Simulation summary

Formula & Space group & Case & Method & Remark & Electron affinity [eV] & experimental value \\
\hline
arsenic selenide (As$_{2}$Se$_{3}$) & C2/m & atomically thin sheet, 1-layer & r2SCAN+D3(BJ) & - & 4.34 & - \\
vacancy-ordered double perovskite rubidium hexabromostannate(111) slab & - & 12.3 Å slab & DFT (r2SCAN) & - & 4.72 & - \\
GeSSe & P3m1 & atomically thin sheet, 1-layer & PBE+D3 & doubtful & 5.51 & - \\
WSSe & P-3m1 & atomically thin sheet, 4-layer-thick film & PBE+D3(BJ) & - & 3.59 & - \\
CdAl2HfO6 & P-3m1 & (11-20) surface, 5.1 Å film & HSE06@PBE & - & 2.97 & - \\
silicon dioxide (SiO$_{2}$) & - & thin (100)-oriented layer, approx. thickness 13 Å, S instead of the outermost O & DFT (r2SCAN) & - & 3.58 & - \\
cesium chromium trichloride (CsCrCl$_{3}$) & C2/m & (100) surface, 18.6 Å slab & DFT (r2SCAN) & not the ground state & 2.75 & - \\
GaSc$_{5}$N$_{6}$(100) slab & C2/m & 13.5 Å slab & DFT (PBE) & - & 3.26 & - \\
HgCdTe$_{2}$ & - & thin (11-20)-oriented layer, around 9 Å thick, {110} surface in the parent cubic setting & BLYP & - & 3.82 & - \\
Zn$_{4}$S$_{3}$Se(11-20) slab & P3m1 & 5.7 Å slab & DFT-LDA & - & 3.69 & - \\
reidite (zirconium orthosilicate) & - & (001) surface, 8.0 Å slab & HSE06@PBE & - & 2.59 & - \\
wurtzite indium(III) nitride(11-20) slab & P6$_{3}$mc & 7.1 Å slab & DFT (PBE) & - & 4.84 & InN (P63mc): electron affinity 5.8 eV (approximate) \\
tungsten disulphide (WS$_{2}$) & P6$_{3}$/mmc & atomically thin sheet, 3-layer-thick film & optB88-vdW & - & 4.22 & WS2 (R3m): electron affinity 3.62 eV (film, 1 layer, inverse photoemission with UPS) \\
GaInPSb(11-20) slab & P3m1 & 8.5 Å slab & DFT (PBE) & - & 3.92 & - \\
CsCl-type CsH & Pm-3m & (110) surface, 21.8 Å film & hybrid DFT (HSE06) & - & 0.79 & - \\
InSc$_{3}$YN$_{5}$(010) slab & Imm2 & 9.2 Å slab & DFT (PBEsol) & - & 3.08 & - \\
yttrium niobate (YNbO$_{4}$) & P2$_{1}$ & (001) surface, 5.3 Å slab & DFT (PBE) & - & 1.14 & - \\
ZnBeO$_{2}$(110) slab & I-42d & 6.0 Å slab & DFT-LDA & - & 3.94 & - \\
BeCdSn2P4 & No. 82 & (1 0 0) surface, slab thickness = 14.2 Å & DFT (r2SCAN) & - & 4.69 & - \\
rock-salt barium sulphide(110) slab & - & 13.3 Å slab & WC & - & 2.09 & BaS (cubic, Fm-3m): electron affinity 0.84 eV (800 K) \\
SnGeSi & Cm & (010) surface, 4.2 Å film, hydrogen-capped & DFT (PBE) & - & 3.15 & - \\
Pb4SSe2Te & Cm & sheet, 1 layer & WC & doubtful & 3.40 & - \\
SrMgSe2 & P4/mmm & (110) surface, 11.8 Å film & DFT (r2SCAN) & - & 2.96 & - \\
caesium dichloroiodide (CsICl$_{2}$) & R-3m & (10-10) surface, 5.4 Å slab & HSE06@PBE & - & 3.37 & - \\